Calculated properties

Compound; Space group; System; Functional; Cell volume per atom [Å³ per atom]; observed
tetragonal Ba2ScO3F; I4mm, no. 107; -; DFT-r2SCAN; 16.6; -
monoclinic Cr2VO6; P2_1/c, no. 14; -; r²SCAN+U; 9.7; -
orthorhombic LaNiSn; Pnma, no. 62; -; DFT-r2SCAN; 22.4; -
orthorhombic CsAlPoTe; Fmmm, no. 69; -; HSEsol; 37.2; -
FeNi4P; C2/m; -; DFT-r2SCAN; 10.7; -
hexagonal YbHgSn; P6_3mc, no. 186; -; DFT-r2SCAN; 25.7; -
Mg2Zn2TeSe3; Fmm2; -; HSEsol; 25.6; -
Mn3NiH6; R-3m; -; DFT-r2SCAN; 7.1; -
triclinic MgMn2Ti2O8; P-1, no. 2; -; DFT-PBE; 12.1; -
K4Li2Y3H10; I4/mmm; -; DFT-PBE; 19.3; -
orthorhombic Sr2La4Ni3O11; Immm, no. 71; -; r²SCAN+U; 13.7; -
trigonal TlMnCrI6; P-31c, no. 163; -; r²SCAN+U+rVV10; 35.2; -
hexagonal Pd6Si2P; P-62m, no. 189; -; DFT-r2SCAN; 14.1; -
monoclinic SrCo3O6; C2/m, no. 12; -; r²SCAN+U; 11.9; -
orthorhombic K2SiP2; Ibam, no. 72; -; DFT-r2SCAN; 27.2; -
trigonal Ge3N4; P-3m1, no. 164; -; DFT-r2SCAN; 11.2; -
tetragonal Ti6BiSb; P-4m2, no. 115; -; DFT-PBE; 18.2; -
cubic MnRhTe; F-43m, no. 216; -; r²SCAN+rVV10; 19.0; -
orthorhombic H3PO2; P2_12_12, no. 18; -; DFT-PBE; 12.4; -
orthorhombic NaFeWO5; P2_12_12_1, no. 19; -; r²SCAN+rVV10; 13.3; -
CuCrO4; Cmcm; -; r²SCAN+rVV10; 11.4; -
tetragonal Zr2Ni2Sn; P4/mbm, no. 127; no spin; DFT-r2SCAN; 17.1; Zr2Ni2Sn (P4/mbm): volume 17.05 Å³/atom (diffraction)
cubic LiFeAlH6; F-43m, no. 216; -; DFT-r2SCAN; 6.1; -
Nb2AsTe2; R-3m; -; r²SCAN+rVV10; 23.3; -
trigonal Co; P-3m1, no. 164; -; DFT-PBE; 10.9; Co (Fm-3m): volume 11.13 Å³/atom (diffraction)
trigonal AsSeS; P3_121, no. 152; -; DFT-r2SCAN; 30.1; -
trigonal Sr3As2; P-3m1, no. 164; -; DFT-PBE; 34.1; -
tetragonal TlOCl; P4/nmm, no. 129; -; optB86b-vdW; 17.4; -
orthorhombic Ba4Fe4O11; Cmmm, no. 65; -; DFT-r2SCAN; 13.2; -
cubic Sm3Te4; I-43d, no. 220; -; DFT-r2SCAN; 30.3; -
BaBi2Te4; I-42d; -; r²SCAN+rVV10; 35.9; -
TiFe7Si2; R-3m; -; r²SCAN+rVV10; 11.1; -